Simulation summary

| Crystal | Space group | System | Theory | Remark | Cell volume per atom [Å3/atom] | experiment |
|---|---|---|---|---|---|---|
| monoclinic Cu2CrO4 | C2/c | - | MACE-MPA-0 (machine-learned potential) | - | 10.4 | - |
| cubic BaSrFeBiO6 | F-43m | - | MACE-MPA-0 (machine-learned potential) | not the ground state | 14.3 | - |
| orthorhombic Y2Zr3Al3 | Amm2 | (010)-plane biaxial strain: +1% | PBE | - | 22.7 | - |
| baddeleyite-type NbNO | P2_1/c | - | PBEsol | - | 10.5 | volume = 10.65 Å³/atom (diffraction) |
| rhombohedral Ga2Al2SbAs3 | R3m | (11-20)-plane biaxial strain: +1.5% | GFN1-xTB (tight binding) | - | 24.4 | - |
| monoclinic Co4B3 | C2/c | (100)-plane biaxial strain: -1.5% | MACE-MPA-0 (machine-learned potential) | - | 8.1 | - |
| triclinic ordered Hf0.75Zr0.25O2 | P1 | (001)-plane biaxial strain: +1.5% | r2SCAN | - | 11.3 | - |
| orthorhombic Hg2MgSTe2 | Imm2 | +2% strain applied along the [100] axis | PBEsol | - | 30.6 | - |